DFT results

Sr9P5N12 in C2/m | HSE06 | calculated least direct gap 1.46 eV | density 4.45 g/cm³ | energy above competing phases 52 meV/atom
LiSbSe2 in Cm | r²SCAN | calculated least direct gap 0.34 eV
NaMnO2 in C2/c | HSE06 | calculated least direct gap 2.97 eV
B-Ta2O5 in C2/c | HSE06 | calculated least direct gap 4.92 eV; vs experiment: Ta2O5 (Amm2): band gap 4.0 eV (powder, diffuse reflectance)